Hg6S2SeTe3 [P3m1], at the lattice parameters of Cd6S2SeTe3 by HSE06 -> calculated energy gap 0.00 eV
Mn3Sn [Fm-3m], -1.5% uniaxial strain along [001] by OFR2 (remark: not the ground state) -> DOS near E_F (about ±0.2 eV) 0.716 states/eV per atom, ⟨v_F⟩ 2.329 10⁵ m/s, spin polarization near the Fermi level 48.01 %, largest local spin magnetic moment μ_spin 3.048 μ_B, E(ε) − E(0) -0.316 meV atom⁻¹, uniaxial normal stress (compression negative) -0.309 GPa [experiment: unstrained Mn3Sn (hexagonal, AB-stacked breathing kagome, P63/mmc): ordered moment = 3 μB (for Mn, neutron diffraction)]
Ta8Sb [I4/mmm] by MS-B86bl -> DOS near E_F (about ±0.2 eV) 0.968 states/eV per atom
Pt5CuP [P4/mmm], under biaxial strain of +1.5% in the (001) plane, other dimensions fixed by r2SCAN-L -> DOS near E_F (about ±0.2 eV) 0.799 states/eV per atom
FeCoRuGe [P3m1], P3m1 configuration, 67% heteroatomic pairs by HISS (remark: doubtful: it includes the strain energy of another functional's geometry) -> ΔE relative to the P3m1 ordered structure (33% unlike pairs) -8.253 meV atom⁻¹
GaAl5SbAs5 [Pmm2], +3% shear deformation between [100] and [010] by PBEsol+D3(BJ) (remark: doubtful) -> m_e* 0.19 m0
CsB3S5 [P1], +1.5% uniaxial strain parallel to [100] by PBEsol -> calculated energy gap 2.33 eV
TaHf2S2Se4 [P3m1] by r2SCAN+rVV10 -> ρ_calc 7.300 g/cc, mean nearest-neighbour (NN) spacing 2.586 Å, a-axis lattice constant 3.625 Å, lattice constant c 18.34 Å, mean distance between the hafnium site and the 6 closest atoms 2.614 Å
Lu3AlO6 [Cmc21], (100)-plane biaxial strain: +2.4% by PBEsol -> calculated energy gap 3.91 eV
Ca2GeS4 [P21/m] by MACE-MPA-0 (machine-learned potential) -> average volume per atom 23.5 Å³/atom
AuCuS [Cmcm] by BLYP (remark: doubtful: it includes the strain energy of another functional's geometry) -> formation energy from the elements -0.02 eV per atom
Ca2LaCuSe4 [Cmmm] by PBEsol+D3 -> calculated energy gap 1.08 eV
Gd2Zn2Cu [C2/m] by PET-OMat-S (machine-learned potential) -> lowest zone-centre optic mode frequency (negative when imaginary) 45.68 cm-1
Lu5TiZn6 [Immm] by PBEsol -> net magnetization 0.06 Bohr magnetons per atom
monoclinic zirconia, -3% uniaxial strain parallel to [001] by r²SCAN -> E(ε) − E(0) 5.653 meV atom⁻¹, uniaxial normal stress (compression negative) -4.728 GPa
La2S2Te [I4/mmm] by r²SCAN -> average volume per atom 30.6 Å³/atom
SnMg5Se4Te2 [P3m1] by LC-ωPBE -> average volume per atom 29.6 Å³/atom
TaPt3 [Pm-3m] by LDA -> stiffness matrix element C44 92.18 GPa, VRH Poisson's ratio 0.370, polycrystalline P-wave velocity 4.534 km/s, aggregate shear-wave velocity V_S 2.059 km/s, Debye temperature from elastic constants 279.8 K
Ta2Co3Ir [R-3m] by PBEsol -> DOS near E_F (about ±0.2 eV) 1.343 states/eV per atom, spin polarization near the Fermi level -20.00 %, largest local spin magnetic moment μ_spin 0.454 μ_B
BaZnO2 [P4/nmm] by r2SCAN0 -> calculated energy gap 4.40 eV
VPd6Au2 [C2/m] by HSE06 (remark: doubtful) -> formation energy from the elements -0.29 eV per atom
rock-salt zinc oxide [Fm-3m] by PBEsol+D3 -> calculated energy gap 0.81 eV [experiment: ZnO (P63mc): band gap = 3.37 eV (powder, 10 K, photoluminescence)]
InAg2Sn4 [C2/m] by PBEsol -> lowest zone-centre optic mode frequency (negative when imaginary) 25.23 cm-1
Hf5Ga3 [P63/mcm] by WC -> calculated energy gap 0.00 eV
KBaGeO3F [P-6m2] by LDA (remark: doubtful: it includes the strain energy of another functional's geometry) -> formation energy from the elements -2.32 eV per atom
Sr2PdAuIn4 [Amm2] by MACE-MPA-0 (machine-learned potential) (remark: without LO-TO splitting) -> ω_max(Γ) 126 cm-1
Hf2Pd3Ag [P4mm] by SevenNet-0 (machine-learned potential) -> K_0 151 GPa
TiFeBC [P4/nmm] by MS2 (remark: not the ground state) -> DOS near E_F (about ±0.2 eV) 0.317 states/eV per atom, spin polarization near the Fermi level -17.41 %, largest local spin magnetic moment μ_spin 1.541 μ_B
CaBi2HfO6 [R3] by PBEsol -> low-frequency dielectric constant 36.3
Au2AgSn [P4/mmm] by r²SCAN -> DOS near E_F (about ±0.2 eV) 0.269 states/eV per atom, ⟨v_F⟩ 10.42 10⁵ m/s, polycrystalline shear modulus in the Voigt-Reuss-Hill approximation 21.64 GPa, VRH Young's modulus 60.63 GPa, stiffness matrix element C11 109.4 GPa, stiffness matrix element C12 94.79 GPa
Mn3FePt4 [P4/mmm] by r²SCAN (remark: not the ground state) -> formation energy from the elements -0.58 eV per atom
ScPtCo2 [P4/mmm], parallel spin alignment by WC -> DOS near E_F (about ±0.4 eV) 1.170 states/eV per atom, spin polarization near the Fermi level -63.92 %, largest local spin magnetic moment μ_spin 1.363 μ_B